Task: estimate the rigid-ion Morse (force field) result for TiSiO4 [P2] (-1% biaxial strain in the (001) plane).
Answer: atomic volume 15.3 Å³/atom

Q: What does PET-OMAD-S (machine-learned potential) give for SnCO4 [I-4] (+2.4% biaxial strain in the (001) plane)?
A: The atomic volume is 12.5 Å³/atom.

Q: What does PBE give for Hg2S6SeZn5 [R3m] (-0.75% (0001) biaxial strain)?
A: The atomic volume is 22.2 Å³/atom.

Q: What does MS2 give for cubic perovskite lanthanum aluminum oxide?
A: The atomic volume is 10.7 Å³/atom.
In the lab, it shows a volume of 11.11 Å³/atom (diffraction).

Task: estimate the GFN1-xTB (tight binding) result for β-gallia.
Answer: atomic volume 11.2 Å³/atom
When it is measured, the volume is 10.44 Å³/atom (273 K, diffraction).

Task: estimate the MACE-MPA-0 (machine-learned potential) result for Al2BeCSi [P3m1] (3 GPa).
Answer: atomic volume 14.3 Å³/atom

Task: estimate the PBE result for Cd6S3Se2Te [P31m].
Answer: atomic volume 28.9 Å³/atom

Task: estimate the PBE+D3(BJ) result for Bi3Te2Se [P3m1] (-0.8% biaxial strain in the (0001) plane).
Answer: atomic volume 31.8 Å³/atom

Q: What does PBEsol give for O6SeW [Fm-3m]?
A: The atomic volume is 12.1 Å³/atom.

Task: estimate the PET-MAD-S 1.6 (machine-learned potential) result for Al3InSe8Zn2 [C2].
Answer: atomic volume 24.9 Å³/atom

Task: estimate the GFN1-xTB (tight binding) result for SiSn [Pmma].
Answer: atomic volume 27.2 Å³/atom

Q: What does PBEsol give for rock-salt hafnium(IV) carbide [Fm-3m]?
A: The atomic volume is 12.2 Å³/atom.

Task: estimate the CHGNet 0.3.0+D3(BJ) (machine-learned potential) result for BST 50/50 [Amm2] (-1% (010) biaxial strain).
Answer: atomic volume 12.4 Å³/atom

Q: What does PBE give for K6ZnTe4 [P63mc]?
A: The atomic volume is 40.2 Å³/atom.

Task: estimate the CHGNet 0.3.0 (machine-learned potential) result for CrNbO10Te2 [P4].
Answer: atomic volume 14.6 Å³/atom

Q: What does PET-OMat-S (machine-learned potential) give for Co4FePt3 [I4/mmm]?
A: The atomic volume is 13.0 Å³/atom.

Q: What does PBE+D3(BJ) give for Ga6In2Se5Te3 [P3m1]?
A: The atomic volume is 27.7 Å³/atom.

Q: What does LDA give for O2SeSrV [P4/mmm]?
A: The atomic volume is 14.8 Å³/atom.

Task: estimate the PBE+U result for Pb3MnNb2O9 [Cm].
Answer: atomic volume 14.8 Å³/atom

Task: estimate the PBEsol result for Nb3O8V [Cmmm] (remark: not the ground state; doubtful).
Answer: atomic volume 11.3 Å³/atom

Q: What does SevenNet-l3i5 (machine-learned potential) give for Cs2S2Zn [Ibam]?
A: The atomic volume is 33.4 Å³/atom.

Task: estimate the PBE result for Ni3RuSi8 [C2/m].
Answer: atomic volume 13.8 Å³/atom

Task: estimate the PBEsol result for Ti3AlC2 [P63/mmc].
Answer: atomic volume 12.4 Å³/atom

Task: estimate the PET-OMAD-S (machine-learned potential) result for GeO8SiSn2 [Pmmm] (-1% (001) biaxial strain).
Answer: atomic volume 10.3 Å³/atom